compound  symmetry  system  theory  remark  result  measured
double perovskite Ba2LuRuO6  -  -  HSE06  -  crystal density 7.565 g/cm^3; mean nearest-neighbour distance 2.168 Å; cell parameter a 8.281 Å; mean bond length between the Lu site and its 6 nearest neighbours 2.193 Å  a = 8.272 Å (diffraction)
monoclinic Ga2As2Se3Te3  P2/m  -  r2SCAN  -  density of electronic states g(E) within roughly 0.2 eV on either side of the Fermi level 0.270 states/eV per atom  -
SrPtS2O  Cmcm  -  AM05  doubtful: the gap is so narrow that the bands may be crossed or inverted  theoretical band gap 0.1 eV  -
KAlSe2  C2/c  on the lattice of KFeSe2  PBEsol  -  theoretical direct band gap 2.804 eV  -
ludlockite PbFe4As10O22  -  -  r²SCAN+rVV10  not the ground state  lowest Γ-point phonon frequency excluding acoustic modes (imaginary reported as negative) 37.28 1/cm  -
monoclinic K4NaLiB2P4  Cm  at 1 GPa  PBEsol  -  onset of the high-absorption region (α ≥ 10/μm) 2.288 eV; optical reflectivity at a wavelength of 589 nm 28.23 %; refractive index n (λ = 589 nm) 3.262; optical constant k at λ = 589 nm 0.133; refractive index n (λ = 193 nm) 1.713; optical constant k at λ = 193 nm 1.621  -
Rb3CoH6  Fm-3m  +2.4% biaxial strain in the (111) plane  optB86b-vdW  -  theoretical direct band gap 1.883 eV  -
cubic Hf3NbN  Pm-3m  -  RPA@r²SCAN  -  E_form -0.7 eV/atom  -
MgZn5S4Se2  P3m1  at 3 GPa  PBEsol  -  electron effective mass 0.17 m0  -
monoclinic Mg2SnCdSe4  C2/m  on the lattice of Mg2SnZnSe4  PBEsol  doubtful: the gap is so narrow that the bands may be crossed or inverted  theoretical direct band gap 1.548 eV  -
hexagonal RbKAgSb  P-6m2  on the lattice of RbKNaSb  r2SCAN  -  mean nearest-neighbour distance 3.454 Å; mean bond length between the Ag site and its 3 nearest neighbours 3.274 Å  -
ilmenite-type zinc metatitanate  R-3  +1% uniaxial strain along [0001]  HSE06  -  mean atomic volume 10 Å^3/atom  -
TaAg3  P-6m2  -  HSE06  -  bulk modulus 117 GPa  -
AgCu3Zn4  P4/mmm  +1.5% uniaxial strain along [001], other dimensions held  r²SCAN-L  -  density of electronic states g(E) within roughly 0.2 eV on either side of the Fermi level 0.253 states/eV per atom  -
orthorhombic PtAu  Cmmm  -  PET-OMAD-S (machine-learned potential)  -  E_form 0.1 eV/atom  -
α-oxygen  -  -3% biaxial strain in the (100) plane  LDA  -  largest atomic spin magnetic moment 0.805 μ_B; total energy per atom referenced to zero strain 1.155 meV/atom; average of the two in-plane principal stresses (tension taken as positive) -0.463 GPa  -